Calculated properties

According to MACE-MPA-0 (machine-learned potential), ordered Sn0.125Si0.875 (P3m1) (uniaxial strain ∥ [0001]: +2.4%) has an E_strain of 5.860 meV/atom and an axial stress under uniaxial loading (tensile positive) of 3.462 GPa.

In the lab, BN (hexagonal (layered), P63/mmc) shows a smallest direct gap of 6.42 eV (film, 300 K, photocurrent excitation spectroscopy). At the PBE+D3(BJ) level, wurtzite BN (uniaxial strain ∥ [0001]: +1.5%) shows a calculated direct gap Eg,dir of 8.044 eV.

At the WC level, cubic perovskite BaTiO3 (uniaxial strain ∥ [001]: +3%) (remark: doubtful) shows a directional harmonic mean hole mass ⟨1/mh*⟩⁻¹ of 1.174 m_e.

At the RPBE level, Ti4GaC2Bi (P-6m2) shows a volume of 15.3 Å³ per atom.

According to DFT-PBEsol, Ti4CoIr3Sb4 (P-43m) (remark: doubtful) has a total (electronic + ionic) dielectric constant of 27.3.

According to PET-OMat-S (machine-learned potential), an atomically thin sheet of GeI2 has an average two-dimensional elastic modulus E2D of 21.16 N/m.

At the DFT-PBE level, Co5Cu (P-6m2) shows an average DOS within approximately ±0.2 eV of the Fermi level of 0.875 states/eV per atom, an electron spin polarization in an energy window around EF of -63.04 % and a maximum atom-resolved spin moment of 1.607 Bohr magnetons.

At the DFT-PBE level, Zn4TeSe3 (P-43m) shows a volume of 25.0 Å³ per atom.

At the DFT-PBE level, Sr2PbSnO6 (P4/mmm) shows a ΔEf of -1.87 eV per atom.

At the MACE-MPA-0 (machine-learned potential) level, In2AlGaO6 (R3) shows a volume of 11.0 Å³ per atom.

According to DFT-PBE, K2Pb2PSb (P3m1) (remark: doubtful) has an effective mass of electrons of 0.27 m_e.

At the DFT-PBE level, Ba2Sb2O5 (P21/c) (remark: doubtful) shows a directional harmonic mean hole mass ⟨1/mh*⟩⁻¹ of 1.336 m_e.